Formula; Space group; System; Functional; Remark; Result; experimental value
Ca2CuO4; I4/mmm; at the lattice parameters of Sr2CuO4; GGA-PBEsol; -; lowest optical phonon frequency at Γ (imaginary shown as negative) 61.84 cm⁻¹; -
BeHgS2; P-4m2; -2.25% [001] uniaxial strain, lateral dimensions fixed; DD-RSH-CAM; -; theoretical band-gap energy 2.41 eV; -
TaPtSi; P6_3mc; -; GGA-PBEsol; -; "basal-plane resistivity scaling figure of merit (ρ_0λ) 12.47 10⁻¹⁶ Ω m²; ρ × λ parallel to the c axis 15.31 10⁻¹⁶ Ω m²; Poisson's ratio (Voigt–Reuss–Hill average) 0.362; longitudinal wave speed c_L in a polycrystal 4.501 km s⁻¹; S-wave velocity of the polycrystalline material 2.094 km s⁻¹; Debye temperature Θ_D from the average sound velocity 283.7 K"; TaPtSi (Pnma): Debye temperature 318 K (polycrystal, calorimetric, low-temperature specific heat)
TaVTi4Ga2; I4/mmm; -; GGA-PBEsol; -; "elastic constant C13 130.0 GPa; elastic constant C33 158.0 GPa; elastic constant C44 95.79 GPa; highest spin magnetic moment among all atomic sites 0.832 μ_B; Poisson's ratio (Voigt–Reuss–Hill average) 0.345; longitudinal wave speed c_L in a polycrystal 5.202 km s⁻¹"; -
BeO; P42/mnm; +2.4% biaxial strain in the (100) plane, other dimensions held; PET-OMat-S+D3(BJ) (machine-learned potential); -; "energy relative to the unstrained structure 12.37 meV/atom; half-trace of the in-plane stress tensor (compression negative) 11.04 GPa"; -
Hf3TeSe5; P31m; -; rev-vdW-DF2; -; lowest optical phonon frequency at Γ (imaginary shown as negative) 59.31 cm⁻¹; -
Zr3MoC2N2; P-6m2; -; r²SCAN; -; resistivity ρ at 300 K 49.6 μΩ cm; -
InAl3As2Sb2; R3m; -; PET-OMAD-S (machine-learned potential); without LO-TO splitting; ω_max(Γ) 348 cm⁻¹; -
ZrMo5Ge2; P-4m2; -; r2SCAN+SOC; -; density of states within about 0.2 eV of the Fermi energy 0.460 states/eV per atom; -
IrAg7; Fm-3m; -; PET-OMat-S (machine-learned potential); -; E_f 0.15 eV atom⁻¹; -
In2TeS; R3m; -; r2SCAN+D3(BJ)-ATM; -; V/N 26.4 Å^3/atom; -
cyclohexaselenium (Se); -; at p = 4 GPa; HSE06+D3; -; theoretical lowest direct bandgap 1.964 eV; Se (P3221) at ambient pressure: smallest direct gap 1.95 eV (at an unstated temperature)